At the r2SCAN level, a neutral magnesium-on-platinum antisite in Mg1 Pt1 Te1 (F-43m) (periodic cell with 24 atoms) shows a density of electronic states g(E) within roughly 0.4 eV on either side of the Fermi level of 0.262 states/eV per atom.

According to mBJ, Li10CuAgO8 (C2/m) has a strong optical absorption onset E_onset at 10 μm⁻¹ of 2.788 eV, a reflectance at 589 nm of 13.15 %, a refractive index at a wavelength of 589 nm of 2.138, a 589 nm extinction coefficient of 0.000, a refractive index at a wavelength of 193 nm of 1.416 and a 193 nm extinction coefficient of 0.048.

At the r²SCAN+rVV10 level, N substituting for S (next to 3 Mo) in WMoS2Te2 (R3m) (1 in 8) (remark: doubtful: the moment doesn't fit the electron count, so bands are partly filled on this k-mesh) shows a total spin magnetic moment of the cell of 0.778 μB and a highest spin magnetic moment among all atomic sites of 0.136 μB.

According to r²SCAN+D3(BJ)+SOC, the ordered Hg0.5Zn0.5S (110) surface (Pmn2_1) (d_slab = 10.6 Å) (remark: doubtful: it includes the strain energy of another functional's geometry) has a surface energy σ of 0.7 J m⁻².

At the r2SCAN level, Hf2 Pd1 (Fd-3m) shows a unit-cell parameter a of 12.41 Å.

At the PBEsol level, O8 Sr3 V2 (C2) shows a unit-cell parameter a of 9.665 Å, a unit-cell edge length b of 5.570 Å, a lattice parameter c of 7.399 Å, a mass per unit volume of 4.562 g cm⁻³, a mean nearest-neighbour distance of 1.878 Å and a lattice angle β of the conventional cell of 115.8 deg.

At the r²SCAN+D3(BJ) level, Se3 Ti2 (P2_1/m) shows a volume of 20 Å³/atom.

According to r2SCAN, the P1 Te2 Y3 (10-10) surface (P-3m1) (d_slab = 7.1 Å) has a theoretical energy band gap of 0.0 eV.

At the PBEsol level, the As1 Cu1 Sr1 (11-20) surface (P6_3/mmc) (d_slab = 6.3 Å) shows an IP of 3.8 eV.

At the SOGGA level, the Bi1 O8 V2 Y1 (100) surface (I-4m2) (d_slab = 7.2 Å) shows an electron affinity of 4.0 eV.

At the PBEsol level, a neutral sodium-on-thallium antisite in Cl6 Fr2 Na1 Tl1 (Fm-3m) (relative to the pure elements, supercell of 40 atoms) (remark: doubtful: the cell's symmetry or starting geometry may have kept it from a lower structure) shows a defect formation energy of 1.7 eV.

At the r²SCAN+rVV10 level, a neutral chlorine interstitial in Al1 Cl6 Cs2 Rb1 (Fm-3m) (periodic cell with 30 atoms) shows a total spin magnetic moment of the cell of 1 μB and a highest spin magnetic moment among all atomic sites of 0.541 μB.

According to SCAN+rVV10, the Mg1 Ni1 P1 (100) surface (P4/nmm) (d_slab = 11.3 Å) has a density of electronic states g(E) within roughly 0.2 eV on either side of the Fermi level of 0.568 states/eV per atom.

At the EAM (force field) level, the Au4 Pt5 (100) surface (I4/mmm) (d_slab = 8.5 Å) shows a surface energy σ of 1.2 J m⁻².

At the HSE06 level, the Fe2 La1 Si1 (11-20) surface (R-3m) (d_slab = 6.1 Å) shows a work function φ of 3.7 eV.

According to BLYP, the (101) surface of RhCo (I41/amd) (13.0 Å film) has a density of electronic states g(E) within roughly 0.2 eV on either side of the Fermi level of 1.672 states/eV per atom, a spin polarization near the Fermi level of -17.52 % and a highest spin magnetic moment among all atomic sites of 1.914 μB.

According to PET-OMat-S (machine-learned potential), Al3 Pt1 Ru2 (P4/mmm) has a bulk modulus B0 of 192 GPa.

According to PBEsol, a substitutional indium impurity at the zinc site (site 3 of 3) in Al1 Zn7 (P-6m2) (1 out of 21) has a density of electronic states g(E) within roughly 0.4 eV on either side of the Fermi level of 0.266 states/eV per atom.

At the HSE06 level, Li2 Te3 U1 (C2/m) shows a theoretical energy band gap of 1.3 eV.

According to r2SCAN, the Cl2 I1 K1 (001) surface (C2/c) (d_slab = 4.3 Å) has an IP of 6.6 eV.

At the r2SCAN level, a neutral Ta-on-Nb antisite (next to 8 Nb) in TaNb2 (Cmmm) (24-atom cell) shows an average nearest-neighbor outward relaxation at the defect site of 0.013 Å and a maximum change in position of a host atom of 0.027 Å.

According to HSE06, As1 Ba2 Bi1 Cd1 (Cmc2_1) has a theoretical widest gap in the density of states around EF of 0.444 eV and a theoretical electronic gap between occupied and empty levels of 0.444 eV.

At the PBEsol level, a substitutional beryllium impurity at the cobalt site in L10 CoPt (P4/mmm) (1 out of 16) shows a substitution energy of -0.7 eV.

At the r²SCAN+D3(BJ) level, a neutral selenium-on-sulfur antisite (next to 1 Ta and 2 W) in S4 Se4 Ta1 W3 (Imm2) (periodic cell with 24 atoms) shows an average nearest-neighbor outward relaxation at the defect site of 0.047 Å and a maximum change in position of a host atom of 0.065 Å.

At the LDA level, a substitutional phosphorus impurity at the sulfur site in ordered CuAlS0.5Te1.5 (C2) (1 out of 4) shows a theoretical widest gap in the density of states around EF of 0.918 eV and a theoretical electronic gap between occupied and empty levels of 0.000 eV.

Experiment gives Sr2NF (Fd-3m) a = 10.765 Å (single crystal, single-crystal X-ray diffraction). According to HSE06, Sr2NF (Fd-3m) has a unit-cell parameter a of 10.66 Å, a mass per unit volume of 4.566 g cm⁻³, a mean nearest-neighbour distance of 2.618 Å and a shortest interatomic distance d_min of 2.566 Å.

Experiment gives TiO2 (I41/amd) a band gap of 3.4 eV. According to GW (G0W0@r²SCAN), anatase TiO2 has a theoretical widest gap in the density of states around EF of 3.760 eV and a theoretical electronic gap between occupied and empty levels of 3.760 eV.

At the r²SCAN+D3(BJ)-ATM level, a neutral vacancy on the bismuth sublattice in Au1 Bi1 O2 (C2/m) (periodic cell with 32 atoms) shows a theoretical widest gap in the density of states around EF of 1.382 eV and a theoretical electronic gap between occupied and empty levels of 0.000 eV.

At the PBEsol level, a neutral Ge vacancy in Na2TiGeO5 (P4/nmm) (36-atom cell) shows a total spin magnetic moment of the cell of 4 μB and a highest spin magnetic moment among all atomic sites of 0.731 μB.

According to BEEF-vdW, a neutral vacancy on the niobium sublattice in Nb2 Pd9 Zn1 (P4/mmm) (relative to the pure elements, supercell of 24 atoms) (remark: doubtful: it includes the strain energy of another functional's geometry) has a defect formation energy of 2.1 eV.

At the LDA level, a 2D sheet of Al2 Mg2 S2 Se3 shows an IP of 4.9 eV.

According to r²SCAN+rVV10, a substitutional nickel impurity at the titanium site in Ba3 Hf1 O9 Ti2 (P-3m1) (1 out of 4) has a substitution energy of 8.5 eV.